First-principles data

We ran PET-OMat-S (machine-learned potential) on SnO2 (space group P4_2/nmc) and found that its mean atomic volume is 11.9 Å³/atom. Experiment gives SnO2 (P42/mnm) a volume of 11.92 Å³/atom (diffraction). When Ag2GaAlS4 (space group Aem2) is calculated with GGA-PBEsol, the calculated density is 4.356 g/cm³, the ⟨d_NN⟩ is 2.295 Å, the lattice parameter along the a axis is 7.919 Å, the b lattice parameter is 7.817 Å and the unit-cell parameter c is 10.86 Å. When Li8ZrO6 (space group R-3) (+3.6% shear strain between [11-20] and [1-100]) is calculated with GGA-PBE, the calculated E_g (direct) is 5.155 eV. When Na4IrO4 (space group I4/m) (-3.6% uniaxial strain along [110]) is calculated with r²SCAN, the average DOS within approximately ±0.2 eV of the Fermi level is 0.869 states/eV per atom, the near-E_F spin polarization is -7.59 % and the highest spin magnetic moment among all atomic sites is 0.356 μ_B. When Sr3NbTi2O9 (space group P4/mmm) (-4.5% biaxial strain in the (001) plane) is calculated with MACE-MPA-0 (machine-learned potential), the mean atomic volume is 12.0 Å³/atom. We ran vdW-DF-cx on CuAlAsCl (space group R3m) and found that its mean atomic volume is 22.0 Å³/atom. When SnSiO4 (space group Pmn2_1) (+0.5% biaxial strain in the (001) plane) is calculated with PBE+D3, the m_e* is 0.27 m₀. We ran SevenNet-0 (machine-learned potential) on InScN2 (space group P3m1) and found that its G_VRH is 43.26 GPa, its Young's modulus (Voigt–Reuss–Hill average) is 117.3 GPa, its elastic stiffness constant C11 is 210.5 GPa, its elastic stiffness constant C12 is 117.7 GPa, its elastic stiffness constant C13 is 103.5 GPa and its elastic stiffness constant C33 is 163.0 GPa. When SnSi4C (space group P3m1) (-0.8% biaxial strain in the (0001) plane) is calculated with r²SCAN, the (0001) out-of-plane strain is 0.346 %. We ran HSE06@PBE on 3C-SiC (space group F-43m) (+0.5% biaxial strain in the (111) plane) and found that its calculated VBM–CBM gap is 2.22 eV. As measured, unstrained SiC (3C, F-43m) has a band gap of 2.3 eV (indirect). When La5Co3Al2 (space group I2_13) is calculated with GGA-PBE, the net spin moment is 0.00 Bohr magnetons per atom. We ran r²SCAN on MnPO4 (space group Cmcm) (remark: doubtful: it includes the strain energy of another functional's geometry) and found that its ΔE_f is -2.31 eV per atom. We ran RPBE+D3 on Ga2AlBP4 (space group Pm) (-1.5% biaxial strain in the (001) plane) and found that its mean atomic volume is 18.0 Å³/atom. We ran r²SCAN on RbNaH2O2 (space group Pm) (+3% biaxial strain in the (001) plane) and found that its mean atomic volume is 16.9 Å³/atom. When Rh6PbGe (space group P-6m2) (+2.4% biaxial strain in the (0001) plane) is calculated with GGA-PBE, the (0001) out-of-plane strain is -1.940 %. We ran MACE-MPA-0 (machine-learned potential) on GaAlPSb (space group P3m1) (+2.25% shear strain between [1-100] and [0001]) and found that its lowest optical-branch frequency at the BZ center (negative for an imaginary mode) is 65.06 cm-1.